DFT results

K₂Ce(PO₄)₂ [I4₁/amd] / r²SCAN / calculated minimum direct band gap 1.81 eV [observed: K2Ce(PO4)2 (P21/c): band gap = 2.46 eV (optical absorption)]
Cu₂HgSiSeS₃ [Cm] / HSE06 / calculated minimum direct band gap 1.39 eV / calculated band gap with SOC 1.39 eV / calculated min. direct gap (incl. SOC) 1.39 eV
YCo2CmO6 [Pmc21] / r2SCAN+U / first-neighbor distance r(Co–O) 1.91 Å / first-neighbor distance r(Y–O) 2.26 Å / nearest-neighbour distance d(Cm–O) 2.30 Å
Zr₃PdZn₂ [P4mm] / r²SCAN / ωp 3.04 eV / rms electron group velocity at EF 3.05 ×10⁵ m/s / bulk resistivity × electron mean free path 18.4 ×10⁻¹⁶ Ω m² / ωp,min 2.19 eV / largest intraband plasma frequency 3.39 eV / resistivity × MFP along the best axis 14.8 ×10⁻¹⁶ Ω m²